First-principles data

Ba<sub>3</sub>Ru<sub>2</sub>O<sub>9</sub> [R-3m] was studied in r2SCAN+U, where its volume per atom equals 13.8 A^3/atom.
Within DFT (r2SCAN), MgC<sub>2</sub> [P4<sub>2</sub>/mnm] is found to have a volume per atom of 12.7 A^3/atom.
Within r2SCAN+rVV10, NbHTe<sub>2</sub> [P6<sub>3</sub>/mmc] is found to have a volume per atom of 21.0 A^3/atom.
Within DFT (r2SCAN), Y<sub>3</sub>ScO<sub>6</sub> [R-3] is found to have a volume per atom of 14.1 A^3/atom.
Hg<sub>16</sub>ZnBe<sub>15</sub>Te<sub>32</sub> [I-4] was studied in HSEsol, where its volume per atom equals 27.3 A^3/atom.
Nb<sub>6</sub>Pd<sub>7</sub>Al<sub>16</sub> [Fm-3m] was studied in r2SCAN+rVV10, where its volume per atom equals 15.3 A^3/atom.
Experimentally, Ga2Se3 (Cc) has a volume of 24.56 Å³/atom (diffraction). Within r2SCAN+rVV10, Ga<sub>2</sub>Se<sub>3</sub> [P-3m1] is found to have a volume per atom of 22.2 A^3/atom.
Experiment gives InP (F-43m) a volume of 25.41 Å³/atom (diffraction). ZB InP was studied in DFT (PBEsol), where its volume per atom equals 25.4 A^3/atom.
Within DFT (r2SCAN), Ca3Ga2O6 [P21/c] is found to have a volume per atom of 15.1 A^3/atom.
ZrTiIr [I4mm] was studied in DFT (r2SCAN), where its volume per atom equals 17.3 A^3/atom.
Within r2SCAN+rVV10, BaAs<sub>2</sub>P [C2/m] is found to have a volume per atom of 26.4 A^3/atom.
Bi5S8 [F-43m] was studied in r2SCAN+rVV10, where its volume per atom equals 29.7 A^3/atom.
As measured, NiO (Fm-3m) has a volume of 9.11 Å³/atom (diffraction). Within r2SCAN+rVV10, rock-salt NiO is found to have a volume per atom of 8.9 A^3/atom.
Within r2SCANh, TlAg7Zn16B8O32 [I-42m] is found to have a volume per atom of 10.4 A^3/atom.
rock-salt SrTe [Fm-3m] was studied in DFT (r2SCAN), where its volume per atom equals 37.7 A^3/atom.
Ba<sub>5</sub>Nb<sub>2</sub>O<sub>10</sub> [Cmc2<sub>1</sub>] was studied in DFT (r2SCAN), where its volume per atom equals 17.1 A^3/atom.
Within r2SCAN+rVV10, GaBi [P4/nmm] is found to have a volume per atom of 27.7 A^3/atom.
Within DFT (r2SCAN), Rh<sub>4</sub>Zn<sub>3</sub>Al [I4/mmm] is found to have a volume per atom of 13.2 A^3/atom.
Within r2SCAN+U, Ca7Ni12MoO32 [P1] is found to have a volume per atom of 11.1 A^3/atom.
Within DFT (r2SCAN), Lu<sub>11</sub>Y<sub>12</sub>PdO<sub>24</sub>(O<sub>2</sub>)<sub>12</sub> [Cm] is found to have a volume per atom of 12.5 A^3/atom.
CdGaON [Pna2<sub>1</sub>] was studied in r2SCAN+rVV10, where its volume per atom equals 13.4 A^3/atom.
Measurements on LuBO3 (R-3c) find a volume of 11.31 Å³/atom (diffraction). Within hybrid DFT (HSE06), calcite LuBO3 [R-3c] is found to have a volume per atom of 11.4 A^3/atom.
Zn<sub>16</sub>TiSi<sub>7</sub>O<sub>32</sub> [I-4] was studied in r2SCANh, where its volume per atom equals 11.4 A^3/atom.
Sr<sub>7</sub>Mg<sub>16</sub>MnP<sub>16</sub> [Cm] was studied in r2SCANh, where its volume per atom equals 22.8 A^3/atom.